Simulation summary

| Crystal | Symmetry | measured | Functional | Bulk modulus [GPa] |
|---|---|---|---|---|
| tetragonal AlCuGeSe$_{4}$ | I$\bar{4}$, #82 | - | r2SCAN meta-GGA | 45 |
| AgSb4Se7 | P-3m1 | - | r2SCAN+rVV10 | 39 |
| orthorhombic SnPbCu$_{6}$ | Pmm2, #25 | - | r2SCAN meta-GGA | 104 |
| triclinic ZrHf$_{14}$CrO$_{32}$ | P1, #1 | - | r2SCAN meta-GGA | 205 |
| rhombohedral MoMg$_{3}$O$_{6}$ | R$\bar{3}$, #148 | - | r2SCAN+rVV10 | 150 |
| Ca2Al2SiO7 | P-421m | Ca2Al2SiO7 (alloy, P-421m): bulk modulus = 106.1 GPa (synchrotron X-ray diffraction) | r2SCAN meta-GGA | 113 |
| tetragonal Zn$_{2}$Cu$_{4}$Y | I4/mmm, #139 | - | GGA-PBEsol | 118 |
| rhombohedral Pt$_{2}$Te$_{3}$ | R$\bar{3}$m, #166 | - | r2SCAN+rVV10 | 64 |
| BaMg2O3 | C2/m | - | r2SCAN meta-GGA | 73 |
| hexagonal Al$_{3}$OsCa$_{2}$ | P6$_{3}$/mmc, #194 | - | r2SCAN meta-GGA | 80 |
| rhombohedral ordered HgTe$_{0.8}$Se$_{0.2}$ | R3m, #160 | - | r2SCAN+rVV10 | 45 |
| orthorhombic PtTiSi | Pnma, #62 | - | r2SCAN meta-GGA | 204 |
| cubic Fe$_{2}$Ca$_{2}$O$_{7}$ | Fd$\bar{3}$m, #227 | - | r2SCAN+U | 143 |
| Nb8Rh23Ir | P4/mmm | - | r2SCAN meta-GGA | 277 |
| TlSmTe2 | R-3m | - | r2SCAN+rVV10 | 35 |
| AcTe2S | Cmcm | - | r2SCAN meta-GGA | 37 |
| LaAsP4 | P21/m | - | r2SCAN meta-GGA | 59 |
| tetragonal Pd$_{2}$Mg$_{4}$Ca | P4$_{2}$/mnm, #136 | - | r2SCAN meta-GGA | 56 |
| hexagonal Ru$_{7}$Ta | P$\bar{6}$m2, #187 | - | GGA-PBEsol | 322 |
| tetragonal Zn$_{3}$Ru | I4/mmm, #139 | - | r2SCAN meta-GGA | 152 |
| rhombohedral Fe$_{4}$Mn$_{4}$CaSr$_{7}$O$_{24}$ | R3m, #160 | - | r2SCAN meta-GGA | 180 |
| cubic Hf$_{4}$BN$_{3}$ | Pm$\bar{3}$m, #221 | - | r2SCAN meta-GGA | 251 |
| AlPO4 | Pnma | AlPO4 (berlinite, P3121): bulk modulus = 29.3 GPa (single crystal, 298 K, adiabatic) | r2SCAN+U | 95 |
| tetragonal ordered Hf$_{0.5}$Ti$_{0.5}$Rh | P4/mmm, #123 | - | r2SCAN meta-GGA | 199 |
| rhombohedral Ba$_{3}$ScB$_{3}$O$_{9}$ | R$\bar{3}$, #148 | - | r2SCAN meta-GGA | 87 |
| triclinic Mo$_{15}$Y$_{16}$O$_{48}$Se | P$\bar{1}$, #2 | - | r2SCAN+U | 175 |
| LiEr3In4 | P4/mmm | - | r2SCAN+rVV10 | 61 |
| orthorhombic Sc$_{3}$AsS$_{2}$ | Immm, #71 | - | r2SCAN meta-GGA | 100 |
| orthorhombic GaZn$_{2}$O$_{2}$N | Cmc2$_{1}$, #36 | - | r2SCAN+rVV10 | 168 |
| monoclinic Sn$_{3}$HgSbP | P2$_{1}$/m, #11 | - | r2SCAN meta-GGA | 31 |
| orthorhombic Ba$_{3}$P$_{4}$ | Fdd2, #43 | - | r2SCAN meta-GGA | 37 |
| CaPtTeO6 | P312 | - | r2SCAN meta-GGA | 115 |